Simulation summary

We ran r²SCAN on trigonal Ti6ON2 (P-31m, No. 162) (remark: metallic, and in good metals electrons carry most of the heat) and found that its electronic contribution to the thermal conductivity at 300 K (Wiedemann–Franz law) is 15 W/(m K), its K/μ is 1.86, its v_l is 8.14 km/s, its transverse acoustic velocity is 4.56 km/s, its mean sound speed is 5.07 km/s, its Debye temp. is 655 K and its minimal lattice thermal conductivity (k_min) is 1.8 W/(m K). When tetragonal Sc2AgAu3 (P4mm, No. 99) is calculated with r²SCAN (remark: metallic, and in good metals electrons carry most of the heat), the electronic thermal conductivity at 300 K from the Wiedemann–Franz law (PBEsol) is 69 W/(m K), the K/μ is 2.46, the v_l is 3.98 km/s, the transverse acoustic velocity is 2.05 km/s, the mean sound speed is 2.29 km/s, the Debye temp. is 259 K and the minimal lattice thermal conductivity (k_min) is 0.65 W/(m K). When hexagonal LaPdPb (P-62m, No. 189) is calculated with r²SCAN (remark: metallic, and in good metals electrons carry most of the heat), the electronic contribution to the thermal conductivity at 300 K (Wiedemann–Franz law) is 14 W/(m K), the K/μ is 2.27, the v_l is 3.57 km/s, the transverse acoustic velocity is 1.88 km/s, the mean sound speed is 2.10 km/s, the Debye temp. is 214 K and the minimal lattice thermal conductivity (k_min) is 0.48 W/(m K). We ran r²SCAN on cubic Zr4Rh7Ge6 (Im-3m, No. 229) (remark: metallic, and in good metals electrons carry most of the heat) and found that its electronic contribution to the thermal conductivity at 300 K (Wiedemann–Franz law) is 7.6 W/(m K), its K/μ is 1.96, its v_l is 5.82 km/s, its transverse acoustic velocity is 3.21 km/s, its mean sound speed is 3.57 km/s, its Debye temp. is 423 K and its minimal lattice thermal conductivity (k_min) is 1.1 W/(m K). We ran r²SCAN on hexagonal Ca3IrAl3Si2 (P-62m, No. 189) (remark: metallic, and in good metals electrons carry most of the heat) and found that its electronic contribution to the thermal conductivity at 300 K (Wiedemann–Franz law) is 13 W/(m K), its K/μ is 1.62, its v_l is 5.89 km/s, its transverse acoustic velocity is 3.43 km/s, its mean sound speed is 3.80 km/s, its Debye temp. is 419 K and its minimal lattice thermal conductivity (k_min) is 0.97 W/(m K). When Cu2AgZn3 (P4/mmm) is calculated with r²SCAN (remark: metallic, and in good metals electrons carry most of the heat), the electronic contribution to the thermal conductivity at 300 K (Wiedemann–Franz law) is 150 W/(m K), the K/μ is 3.55, the v_l is 4.38 km/s, the transverse acoustic velocity is 1.98 km/s, the mean sound speed is 2.24 km/s, the Debye temp. is 280 K and the minimal lattice thermal conductivity (k_min) is 0.82 W/(m K). When monoclinic ScMg2Pd2 (C2/m, No. 12) is calculated with r²SCAN (remark: metallic, and in good metals electrons carry most of the heat), the electronic thermal conductivity at 300 K from the Wiedemann–Franz law (PBEsol) is 42 W/(m K), the K/μ is 2.86, the v_l is 4.75 km/s, the transverse acoustic velocity is 2.32 km/s, the mean sound speed is 2.61 km/s, the Debye temp. is 299 K and the minimal lattice thermal conductivity (k_min) is 0.77 W/(m K). We ran r²SCAN on tetragonal MgZn2Al2 (I4/mmm, No. 139) (remark: metallic, and in good metals electrons carry most of the heat) and found that its electronic contribution to the thermal conductivity at 300 K (Wiedemann–Franz law) is 90 W/(m K), its K/μ is 2.25, its v_l is 5.41 km/s, its transverse acoustic velocity is 2.86 km/s, its mean sound speed is 3.19 km/s, its Debye temp. is 366 K and its minimal lattice thermal conductivity (k_min) is 0.92 W/(m K). When Zr2NiP (P21/m) is calculated with r²SCAN (remark: metallic, and in good metals electrons carry most of the heat), the electronic contribution to the thermal conductivity at 300 K (Wiedemann–Franz law) is 17 W/(m K), the K/μ is 1.78, the v_l is 6.47 km/s, the transverse acoustic velocity is 3.67 km/s, the mean sound speed is 4.08 km/s, the Debye temp. is 475 K and the minimal lattice thermal conductivity (k_min) is 1.2 W/(m K). Measurements on Ti2AlC (P63/mmc) find a longitudinal speed of sound of 8.59 km/s (polycrystal, resonant ultrasound spectroscopy), a transverse speed of sound of 5.423 km/s (polycrystal, resonant ultrasound spectroscopy) and a Debye temperature of 746 K (211 MAX phase, calorimetric). When Ti2AlC MAX phase is calculated with r²SCAN (remark: metallic, and in good metals electrons carry most of the heat), the electronic contribution to the thermal conductivity at 300 K (Wiedemann–Franz law) is 65 W/(m K), the K/μ is 1.19, the v_l is 8.78 km/s, the transverse acoustic velocity is 5.53 km/s, the mean sound speed is 6.09 km/s, the Debye temp. is 754 K and the minimal lattice thermal conductivity (k_min) is 1.9 W/(m K). We ran r²SCAN on tetragonal Y3Pd2Ga (P4/mmm, No. 123) (remark: metallic, and in good metals electrons carry most of the heat) and found that its electronic contribution to the thermal conductivity at 300 K (Wiedemann–Franz law) is 32 W/(m K), its K/μ is 2.52, its v_l is 4.35 km/s, its transverse acoustic velocity is 2.22 km/s, its mean sound speed is 2.48 km/s, its Debye temp. is 264 K and its minimal lattice thermal conductivity (k_min) is 0.62 W/(m K). When tetragonal MnNi3 (I4/mmm, No. 139) is calculated with r²SCAN (remark: metallic, and in good metals electrons carry most of the heat), the electronic thermal conductivity at 300 K from the Wiedemann–Franz law (PBEsol) is 73 W/(m K), the K/μ is 1.96, the v_l is 6.10 km/s, the transverse acoustic velocity is 3.36 km/s, the mean sound speed is 3.74 km/s, the Debye temp. is 498 K and the minimal lattice thermal conductivity (k_min) is 1.4 W/(m K). When Ti2InN (R-3m) is calculated with r²SCAN (remark: metallic, and in good metals electrons carry most of the heat), the electronic contribution to the thermal conductivity at 300 K (Wiedemann–Franz law) is 17 W/(m K), the K/μ is 1.76, the v_l is 6.23 km/s, the transverse acoustic velocity is 3.54 km/s, the mean sound speed is 3.94 km/s, the Debye temp. is 482 K and the minimal lattice thermal conductivity (k_min) is 1.3 W/(m K). We ran r²SCAN on tetragonal Sc2RuIr (P4/mmm, No. 123) (remark: metallic, and in good metals electrons carry most of the heat) and found that its electronic contribution to the thermal conductivity at 300 K (Wiedemann–Franz law) is 190 W/(m K), its K/μ is 2.13, its v_l is 5.29 km/s, its transverse acoustic velocity is 2.84 km/s, its mean sound speed is 3.17 km/s, its Debye temp. is 372 K and its minimal lattice thermal conductivity (k_min) is 0.95 W/(m K). When cubic SrPdSi (P2_13, No. 198) is calculated with r²SCAN (remark: metallic, and in good metals electrons carry most of the heat), the electronic contribution to the thermal conductivity at 300 K (Wiedemann–Franz law) is 25 W/(m K), the K/μ is 2.99, the v_l is 4.51 km/s, the transverse acoustic velocity is 2.17 km/s, the mean sound speed is 2.44 km/s, the Debye temp. is 255 K and the minimal lattice thermal conductivity (k_min) is 0.61 W/(m K). We ran r²SCAN on Cr3Si-type V3As (remark: metallic, and in good metals electrons carry most of the heat) and found that its electronic thermal conductivity at 300 K from the Wiedemann–Franz law (PBEsol) is 12 W/(m K), its K/μ is 1.77, its v_l is 7.09 km/s, its transverse acoustic velocity is 4.02 km/s, its mean sound speed is 4.47 km/s, its Debye temp. is 566 K and its minimal lattice thermal conductivity (k_min) is 1.5 W/(m K). When cubic V6CoRu (Pm-3, No. 200) is calculated with r²SCAN (remark: metallic, and in good metals electrons carry most of the heat), the electronic contribution to the thermal conductivity at 300 K (Wiedemann–Franz law) is 25 W/(m K), the K/μ is 2.19, the v_l is 7.06 km/s, the transverse acoustic velocity is 3.76 km/s, the mean sound speed is 4.20 km/s, the Debye temp. is 534 K and the minimal lattice thermal conductivity (k_min) is 1.5 W/(m K). We ran r²SCAN on tetragonal CaFe4Al8 (I4/mmm, No. 139) (remark: metallic, and in good metals electrons carry most of the heat) and found that its electronic thermal conductivity at 300 K from the Wiedemann–Franz law (PBEsol) is 32 W/(m K), its K/μ is 1.27, its v_l is 7.15 km/s, its transverse acoustic velocity is 4.43 km/s, its mean sound speed is 4.89 km/s, its Debye temp. is 592 K and its minimal lattice thermal conductivity (k_min) is 1.5 W/(m K). We ran r²SCAN on tetragonal HfZrAgAu (P4mm, No. 99) (remark: metallic, and in good metals electrons carry most of the heat) and found that its electronic contribution to the thermal conductivity at 300 K (Wiedemann–Franz law) is 41 W/(m K), its K/μ is 2.28, its v_l is 4.16 km/s, its transverse acoustic velocity is 2.19 km/s, its mean sound speed is 2.45 km/s, its Debye temp. is 271 K and its minimal lattice thermal conductivity (k_min) is 0.65 W/(m K). Measurements on OsB2 (orthorhombic, Pmmn) find a Debye temperature of 550 K (ceramic, calorimetric, heat capacity). We ran r²SCAN on hexagonal osmium diboride (remark: metallic, and in good metals electrons carry most of the heat) and found that its electronic contribution to the thermal conductivity at 300 K (Wiedemann–Franz law) is 15 W/(m K), its K/μ is 1.70, its v_l is 6.82 km/s, its transverse acoustic velocity is 3.92 km/s, its mean sound speed is 4.35 km/s, its Debye temp. is 622 K and its minimal lattice thermal conductivity (k_min) is 1.9 W/(m K). We ran r²SCAN on LaYZnGa (F-43m) (remark: metallic, and in good metals electrons carry most of the heat) and found that its electronic contribution to the thermal conductivity at 300 K (Wiedemann–Franz law) is 14 W/(m K), its K/μ is 1.65, its v_l is 4.24 km/s, its transverse acoustic velocity is 2.45 km/s, its mean sound speed is 2.72 km/s, its Debye temp. is 278 K and its minimal lattice thermal conductivity (k_min) is 0.60 W/(m K). When orthorhombic LaMg7Zn5 (Imm2, No. 44) is calculated with r²SCAN (remark: metallic, and in good metals electrons carry most of the heat), the electronic contribution to the thermal conductivity at 300 K (Wiedemann–Franz law) is 52 W/(m K), the K/μ is 1.36, the v_l is 5.13 km/s, the transverse acoustic velocity is 3.12 km/s, the mean sound speed is 3.45 km/s, the Debye temp. is 381 K and the minimal lattice thermal conductivity (k_min) is 0.87 W/(m K). We ran r²SCAN on tetragonal V2Al (I4/mmm, No. 139) (remark: metallic, and in good metals electrons carry most of the heat) and found that its electronic contribution to the thermal conductivity at 300 K (Wiedemann–Franz law) is 26 W/(m K), its K/μ is 1.40, its v_l is 6.98 km/s, its transverse acoustic velocity is 4.22 km/s, its mean sound speed is 4.67 km/s, its Debye temp. is 575 K and its minimal lattice thermal conductivity (k_min) is 1.5 W/(m K). When orthorhombic Ti2VGe6 (C222, No. 21) is calculated with r²SCAN (remark: metallic, and in good metals electrons carry most of the heat), the electronic contribution to the thermal conductivity at 300 K (Wiedemann–Franz law) is 32 W/(m K), the K/μ is 1.25, the v_l is 6.23 km/s, the transverse acoustic velocity is 3.88 km/s, the mean sound speed is 4.27 km/s, the Debye temp. is 512 K and the minimal lattice thermal conductivity (k_min) is 1.3 W/(m K). We ran r²SCAN on C15 Laves phase BaPd2 (Fd-3m) (remark: metallic, and in good metals electrons carry most of the heat) and found that its electronic contribution to the thermal conductivity at 300 K (Wiedemann–Franz law) is 20 W/(m K), its K/μ is 3.11, its v_l is 3.59 km/s, its transverse acoustic velocity is 1.71 km/s, its mean sound speed is 1.92 km/s, its Debye temp. is 206 K and its minimal lattice thermal conductivity (k_min) is 0.51 W/(m K). When tetragonal SrGaN (P4/nmm, No. 129) is calculated with r²SCAN (remark: metallic, and in good metals electrons carry most of the heat), the electronic thermal conductivity at 300 K from the Wiedemann–Franz law (PBEsol) is 26 W/(m K), the K/μ is 3.47, the v_l is 4.19 km/s, the transverse acoustic velocity is 1.91 km/s, the mean sound speed is 2.15 km/s, the Debye temp. is 242 K and the minimal lattice thermal conductivity (k_min) is 0.63 W/(m K). We ran r²SCAN on tetragonal Cu3Ag (P4/nmm, No. 129) (remark: metallic, and in good metals electrons carry most of the heat) and found that its electronic contribution to the thermal conductivity at 300 K (Wiedemann–Franz law) is 290 W/(m K), its K/μ is 3.39, its v_l is 4.54 km/s, its transverse acoustic velocity is 2.09 km/s, its mean sound speed is 2.35 km/s, its Debye temp. is 299 K and its minimal lattice thermal conductivity (k_min) is 0.88 W/(m K). We ran r²SCAN on Y3NiPdCuAl3 (P-6) (remark: metallic, and in good metals electrons carry most of the heat) and found that its electronic contribution to the thermal conductivity at 300 K (Wiedemann–Franz law) is 22 W/(m K), its K/μ is 2.33, its v_l is 5.16 km/s, its transverse acoustic velocity is 2.70 km/s, its mean sound speed is 3.02 km/s, its Debye temp. is 336 K and its minimal lattice thermal conductivity (k_min) is 0.82 W/(m K). We ran r²SCAN on MgTiTa (P4/nmm) (remark: metallic, and in good metals electrons carry most of the heat) and found that its electronic contribution to the thermal conductivity at 300 K (Wiedemann–Franz law) is 15 W/(m K), its K/μ is 1.78, its v_l is 4.50 km/s, its transverse acoustic velocity is 2.55 km/s, its mean sound speed is 2.83 km/s, its Debye temp. is 315 K and its minimal lattice thermal conductivity (k_min) is 0.74 W/(m K). We ran r²SCAN on tetragonal CaAuZn2Sn (I4mm, No. 107) (remark: metallic, and in good metals electrons carry most of the heat) and found that its electronic contribution to the thermal conductivity at 300 K (Wiedemann–Franz law) is 37 W/(m K), its K/μ is 4.37, its v_l is 3.42 km/s, its transverse acoustic velocity is 1.43 km/s, its mean sound speed is 1.62 km/s, its Debye temp. is 174 K and its minimal lattice thermal conductivity (k_min) is 0.45 W/(m K). Measurements on LaS (Fm-3m) find a Debye temperature of 276 K (NaCl type, calorimetric, from specific heat at helium temperatures). When rock-salt lanthanum monosulphide is calculated with r2SCAN+rVV10 (remark: metallic, and in good metals electrons carry most of the heat), the r²SCAN Wiedemann-Franz electronic thermal conductivity κ_el at 300 K is 43 W/(m K), the K/μ is 2.08, the v_l is 5.06 km/s, the transverse acoustic velocity is 2.74 km/s, the mean sound speed is 3.06 km/s, the Debye temp. is 311 K and the minimal lattice thermal conductivity (k_min) is 0.68 W/(m K). When hexagonal MoNiP2 (P6_3/mmc, No. 194) is calculated with r²SCAN (remark: metallic, and in good metals electrons carry most of the heat), the electronic contribution to the thermal conductivity at 300 K (Wiedemann–Franz law) is 34 W/(m K), the K/μ is 1.71, the v_l is 7.27 km/s, the transverse acoustic velocity is 4.17 km/s, the mean sound speed is 4.63 km/s, the Debye temp. is 581 K and the minimal lattice thermal conductivity (k_min) is 1.5 W/(m K).